Computed values

With DFT-PBEsol, we obtain for GaAlO₃ (Cm, #8) (1.5 GPa) an average volume per atom of 9.9 A^3/atom.
Calculations on Ru₂GeSi (P4/mmm, #123) with DFT-PBEsol yield an average volume per atom of 12.9 A^3/atom.
Calculations on AgCu11Al4 (P-4m2) (+1% biaxial strain in the (001) plane) with PET-OMAD-S (machine-learned potential) yield an average volume per atom of 12.4 A^3/atom.
With DFT (r2SCAN), we obtain for InAlO₃ (R3m, #160) an average volume per atom of 10.9 A^3/atom.
With rigid-ion Morse (force field), we obtain for MgZnO₂ (C2/m, #12) (+3% strain applied along the [010] axis) an average volume per atom of 9.4 A^3/atom.
Calculations on Sn5SiGe6 (P31m) (+1% biaxial strain in the (0001) plane) with PET-OMat-S (machine-learned potential) yield an average volume per atom of 28.9 A^3/atom.
With DFT-PBEsol, we obtain for WPO5 (Pnma) (+1% biaxial strain in the (001) plane) an average volume per atom of 14.3 A^3/atom. Experiment gives unstrained WPO5 (Pna21) a volume of 13.67 Å³/atom (diffraction).
Calculations on In₆GaAlN₈ (P3m1, #156) (-1.5% strain applied along the [0001] axis) with DFT-PBEsol yield an average volume per atom of 14.1 A^3/atom.
Calculations on HgZnTe₂ (R3m, #160) ((112̄0) plane strained biaxially by +3.6%) with PBE+D4 yield an average volume per atom of 33.4 A^3/atom.
Calculations on WMoSSe3 (P3m1) with PBE+D3(BJ) yield an average volume per atom of 19.1 A^3/atom.
With DFT-PBEsol, we obtain for half-Heusler PdMnSb an average volume per atom of 19.1 A^3/atom. In experiments on it, the volume is 20.16 Å³/atom (diffraction).
With MEAM (force field), we obtain for MnFe (Pm3̄m, #221) (+1.5% strain applied along the [111] axis) an average volume per atom of 12.1 A^3/atom.